DFT results

PET-OMat-S (machine-learned potential) predicts that Sc2V2GeSi in P4mm (remark: without LO-TO splitting) has a highest zone-center phonon frequency of 336 cm-1.
MACE-MPA-0 (machine-learned potential) predicts that ZnPtAs2 in R3m, No. 160 (remark: without LO-TO splitting) has a highest zone-center phonon frequency of 222 cm-1.
optB88-vdW predicts that a 2D form of GeSb2SeTe3 (remark: without LO-TO splitting) has a highest zone-center phonon frequency of 177 cm-1.
GFN1-xTB (tight binding) gives AuCu6 in R-3m, No. 166 (remark: without LO-TO splitting) a highest zone-center phonon frequency of 156 cm-1.
GGA-PBE predicts that NbP in I41md, No. 109 (+1% biaxial strain in the (001) plane) (remark: without LO-TO splitting) has a highest zone-center phonon frequency of 380 cm-1. Experiment gives unstrained NbP (I41md) a highest zone-centre phonon of 391 cm⁻¹ (single crystal, Raman at room temperature).
r²SCAN predicts that rock-salt LiBr (remark: without LO-TO splitting) has a highest zone-center phonon frequency of 159 cm-1. As measured, LiBr (Fm-3m) has a highest zone-centre phonon of 170 cm⁻¹ (film, far-infrared transmission).
r²SCAN gives CdSbS2Br in C2/m, No. 12 (+3% uniaxial strain along [100]) (remark: without LO-TO splitting) a highest zone-center phonon frequency of 329 cm-1.
GGA-PBEsol gives NbCoPb in F-43m, No. 216 (remark: without LO-TO splitting) a highest zone-center phonon frequency of 243 cm-1.
PET-OMAD-S (machine-learned potential) gives HfTiC2 in Pmmn, No. 59 (remark: without LO-TO splitting) a highest zone-center phonon frequency of 684 cm-1.
GGA-PBE gives wurtzite InN (-3% biaxial strain in the (10-10) plane) (remark: without LO-TO splitting) a highest zone-center phonon frequency of 560 cm-1. As measured, InN (F-43m) has a highest zone-centre phonon of 457 cm⁻¹ (film, Raman scattering).
PET-OMat-S (machine-learned potential) predicts that MoNb in P4/mmm, No. 123 (on the lattice of MoNi) (remark: without LO-TO splitting) has a highest zone-center phonon frequency of 400 cm-1.
SevenNet-l3i5 (machine-learned potential) gives Bi2NClI2 in P-4m2, No. 115 (remark: without LO-TO splitting) a highest zone-center phonon frequency of 282 cm-1.
GGA-PBEsol gives half-Heusler TiCoSb (at 2 GPa) (remark: without LO-TO splitting) a highest zone-center phonon frequency of 271 cm-1. Measurements on TiCoSb (half-Heusler, F-43m) at ambient pressure find a highest zone-centre phonon of 264 cm⁻¹ (300 K, Raman spectroscopy).
SevenNet-l3i5 (machine-learned potential) predicts that Zr3Mo3C4Si2 in P-3m1, No. 164 (remark: without LO-TO splitting) has a highest zone-center phonon frequency of 640 cm-1.
PET-OMat-S (machine-learned potential) predicts that PbSi4C5 in I-4 (remark: without LO-TO splitting) has a highest zone-center phonon frequency of 801 cm-1.
PET-OMat-S (machine-learned potential) predicts that L12-ordered Fe3Au (remark: without LO-TO splitting) has a highest zone-center phonon frequency of 249 cm-1.